Calculated properties

According to r2SCAN+rVV10, monoclinic CsAgHfSe₃ (P2₁/m, #11) has a calculated least direct gap of 0.98 eV. According to HSE06, β-tetraphosphorus pentasulfide has a calculated least direct gap of 3.17 eV. When Sr2WO5 (Pna21) is measured, the band gap is 4.0 eV (powder, UV-vis diffuse reflectance). According to HSE06, orthorhombic Sr₂WO₅ (Pnma, #62) has a calculated least direct gap of 4.46 eV, a calculated band gap with spin-orbit coupling of 4.40 eV, a density of 6.64 g/cm³ and an energy above competing phases of 10 meV/atom. According to HSE06, monoclinic NiAsS₃ (C2/m, #12) has a calculated least direct gap of 2.37 eV.